First-principles data

Crystal & Space group & Case & measured & Functional & Remark & Result \\
\hline
Ca2YBiO6 & P21/c & neutral Bi vacancy, Bi-rich & - & r2SCAN & - & formation energy 9.45 eV \\
ScFeLi$_{2}$Si$_{4}$O$_{12}$ & C2, No. 5 & - & - & r²SCAN+U & - & volume 10.8 Å³/atom \\
PbRhSr & Pnma, No. 62 & (201)-oriented surface & - & r2SCAN & - & work function 3.06 eV \\
As$_{2}$Te$_{2}$S & R-3m, No. 166 & Zn at an interstitial site & - & the study of a defect (r²SCAN+rVV10, against HSE06's band edges) & - & defect's formation energy in mid-gap, under the growth that favours it 1.69 eV; interstitial's formation energy in mid-gap, from its element 0.05 eV \\
Ni$_{2}$Y$_{4}$C$_{5}$ & Pmm2, No. 25 & - & - & r2SCAN & - & shear modulus 91 GPa; Young's modulus 224 GPa \\
GdLiTe$_{2}$ & R-3m, No. 166 & (10-14)-oriented surface & - & r2SCAN & - & surface energy 0.34 J/m2 \\
WTaB & Cmcm, No. 63 & (010)-oriented surface, slab: large & - & RPBE & - & adsorption energy of CO by RPBE -1.43 eV \\
CaGeO$_{3}$ wollastonite & P-1, No. 2 & - & formation enthalpy -1280 kJ/mol (298 K, thermochemical tables) & HSE06 & - & formation energy -2.40 eV/atom \\
TiV2O4 & P-1 & - & - & r²SCANh & - & magnetic moment 0.00 μB/atom \\
In$_{31}$IrSb$_{32}$ & P-43m, No. 215 & - & - & r²SCAN+rVV10 & - & formation energy -0.17 eV/atom \\
Ni16SnSi15O48 & P1 & - & - & r²SCAN+U, without spin-orbit coupling, over all directions & or more & electron effective mass 50.00 m_e \\
N3S3F3 & R-3 & (2-1-13) surface & - & r²SCAN+rVV10 & - & surface energy 0.14 J/m2 \\
Ca2GeO4 & Pnma & (100) surface, against: SiC & - & HSE06, as a correction to r²SCAN & - & ionisation energy by HSE06 5.63 eV; electron affinity by HSE06 0.17 eV \\
Zn$_{2}$SiSe$_{4}$ & I-42m, No. 121 & - & - & r²SCAN+rVV10 & - & volume 23.5 Å³/atom \\
FeTiTaO6 & P42nm & - & - & HSE06 & - & computed least direct gap 3.50 eV; density 6.50 g/cm³; energy above competing phases 30 meV/atom \\
InY$_{2}$S & P6$_{3}$/mmc, No. 194 & (10-10)-oriented surface & - & r2SCAN & - & adsorption energy of whole NH3 in r2SCAN -0.96 eV \\